Computed values

1. orthorhombic Ti₂NbNi₃ (space group Amm2): PET-OMat-S (machine-learned potential) lowest optical phonon at the zone centre (negative if imaginary) 59.74 cm⁻¹
2. PdFe2CoNi (space group P4mm): HSE06 net magnetic moment 1.87 μB/atom
3. monoclinic Ba₂IrO₄ (space group P2/m): PBEsol longitudinal speed of sound in a polycrystal 4.387 km/s, transverse speed of sound in a polycrystal 2.352 km/s, elastic Debye temperature 294.5 K
4. monoclinic VTe₂, +1.8% shear, axes [100] and [010]: r²SCAN+D3(BJ) mean distance to the nearest neighbour 2.614 Å, shortest distance from V to its first shell of neighbours 2.540 Å, longest distance from V to its first shell of neighbours 2.785 Å
5. hexagonal ordered In₀.₇₅Al₀.₂₅B₂ (space group P6/mmm): PBEsol formation energy 0.36 eV/atom
6. K3Rb3H4Br2 (space group C2): PBEsol theoretical smallest direct gap 3.543 eV
7. cubic Nb₃Sn, -2% biaxial strain parallel to (110): PBEsol+DMFT theoretical band gap 0.00 eV; vs measured: unstrained Nb3Sn (A15, Pm-3n): band gap 0 eV (a metal, no gap)
8. tetragonal Ti₅Ni₃ (space group P4/mmm), -2.4% biaxial strain parallel to (001): r2SCAN lattice constant a 2.904 Å, lattice constant c 13.35 Å, density 6.128 g/cm³, mean distance to the nearest neighbour 2.589 Å, shortest distance from Ti to its first shell of neighbours 2.542 Å, longest distance from Ti to its first shell of neighbours 3.503 Å
9. trigonal Ba₃Ga₃Si₂SbO₁₄ (space group P321): GW (G0W0@r²SCAN) onset of strong absorption (10 per μm) 6.797 eV, reflectance at 589 nm 6.910 %, refractive index at 589 nm 1.713, extinction coefficient at 589 nm 0.000, refractive index at 193 nm 2.007, extinction coefficient at 193 nm 0.033
10. trigonal ZnMoN₂ (space group P3m1): r2SCAN theoretical band gap 0.00 eV
11. rhombohedral HfZrNbSe₆ (space group R3): r²SCAN+D3(BJ) density 6.440 g/cm³, mean distance to the nearest neighbour 2.628 Å, lattice constant a 6.346 Å, lattice constant c 18.55 Å, mean distance from the Nb site to its 6 nearest neighbours 2.618 Å
12. ZrGe (space group Pnma): HSE06 theoretical band gap 0.00 eV; vs measured: band gap 0 eV (metallic, no gap)
13. monoclinic Fe₅Si (space group C2/m), magnetic ordering: ferromagnetic: OFR2 volume 10.9 Å³/atom
14. MgAgAs-type ScAuSn: HSE06 (remark: doubtful: it includes the strain energy of another functional's geometry) energy relative to the P-62m structure -185.9 meV/atom
15. Ba3Mg6Pt3Ag2Au (space group Fmm2), +1.5% biaxial strain in the (010) plane: PBEsol volume 24.0 Å³/atom
16. trigonal TaSn₃Se₈ (space group P-3m1): HSE06 density of states within about 0.4 eV of the Fermi level 0.164 states/eV per atom
17. fluorite-type AuAl₂, -2% biaxial strain parallel to (111): LDA volume 17.3 Å³/atom; vs measured: unstrained AuAl2 (Fm-3m): volume 18.00 Å³/atom (diffraction)
18. cubic NaAc₂FeSe₆ (space group Fm-3m): PBEsol+SOC density of states within about 0.2 eV of the Fermi level 0.794 states/eV per atom, largest spin moment on one atom 1.934 μB, largest orbital moment on one atom, in size 0.091 μB
19. monoclinic Y₂Mg₃Si₂ (space group C2/m): PET-OMat-S (machine-learned potential) bulk modulus 59 GPa
20. cubic Mg₂Sc₆O (space group Fm-3m), pressure: 6 GPa: PBEsol density of states within about 0.2 eV of the Fermi level 1.007 states/eV per atom
21. monoclinic CAsF₅N₂OSe₂ (space group P2₁/c): HSE06+D3 mean electron effective mass 5.07 m_e
22. hexagonal CaPtO₃ (space group P6₃22): r2SCAN (remark: doubtful) hole mass (harmonic mean over directions) 2.368 m_e
23. monoclinic Ag₆AsPTe₈ (space group Pm): r2SCAN density 5.965 g/cm³, mean distance to the nearest neighbour 2.632 Å, lattice constant a 7.323 Å, lattice constant b 8.803 Å, lattice constant c 7.659 Å, β of the conventional cell 90.01 °
24. monoclinic Ba₅BiPO₂ (space group Cm): HSEsol theoretical band gap 1.66 eV